Calculated properties

We ran r2SCAN on Ni2Pt (space group Immm, no. 71) (remark: doubtful: it includes the strain energy of another functional's geometry) and found that its formation energy from the elements is -0.08 eV/atom.
We ran SevenNet-l3i5 (machine-learned potential) on Ga2InAl2Sb5 (space group C2, no. 5) and found that its formation energy from the elements is -0.14 eV/atom.
When the (010) surface plane of Mo2Ti (space group P2_1/m, no. 11) (6.6 Å thick film) is calculated with PBE, the DOS within ~0.2 eV of EF is 1.092 states/eV per atom.
We ran PBE on the (110) surface of InTe (space group C2/m) (8.3 Å film) and found that its valence band maximum below the vacuum level is 5.14 eV.
When the (001) surface plane of Ru2GeSi (space group P2_1, no. 4) (14.5 Å thick film) is calculated with PBE, the surface energy is 2.11 J m-2.
When the (010) surface plane of Al4P3As (space group Cm, no. 8) (3.9 Å thick film) is calculated with rev-vdW-DF2 (remark: doubtful: it includes the strain energy of another functional's geometry), the surface energy is 0.85 J m-2.
When a Ga_{Zn} center in Sn3ZnO4 (space group I4mm, no. 107) (substituted fraction x = 1/4) is calculated with HSE03, the theoretical max. energy gap near EF is 0.736 eV, the theoretical ε(lowest unoccupied) − ε(highest occupied) is 0.736 eV, the net magnetic moment of the simulation cell (spin only) is 1 Bohr magnetons and the highest spin magnetic moment among all atomic sites is 0.116 Bohr magnetons.
When a Ge_{As} center in AlIn2P2As (space group P3m1, no. 156) (substituted fraction x = 1/4) is calculated with PBE (remark: doubtful: the moment doesn't fit the electron count, so bands are partly filled on this k-mesh), the net magnetic moment of the simulation cell (spin only) is 0.556 Bohr magnetons and the highest spin magnetic moment among all atomic sites is 0.098 Bohr magnetons.
When a neutral Si_{C} center (site 1 of 3) in Si3C (space group P3m1, no. 156) (36-atom supercell) is calculated with PBE, the DOS within ~0.4 eV of EF is 0.175 states/eV per atom.
We ran r2SCAN on a F_{O} center in scheelite-type CaSeO4 (substituted fraction x = 1/16) and found that its length of lattice vector c is 11.60 Å, its mean dopant–nearest-neighbour distance is 2.207 Å and its ΔV/V (per-atom volumes) is 2.090 %.
We ran r2SCAN+rVV10 on Ni2LaP2 (space group I4/mmm, no. 139) and found that its theoretical bandgap is 0.00 eV. In experiments on Ni2LaP2 (I4/mmm), the band gap is 0 eV (metallic, no gap).
When the (11-20) surface plane of SiC (space group R-3m, no. 166) (13.9 Å thick film) is calculated with rev-vdW-DF2, the work function Φ is 5.11 eV. Experiment gives SiC (4H, P63mc) a work function of 4.5 eV.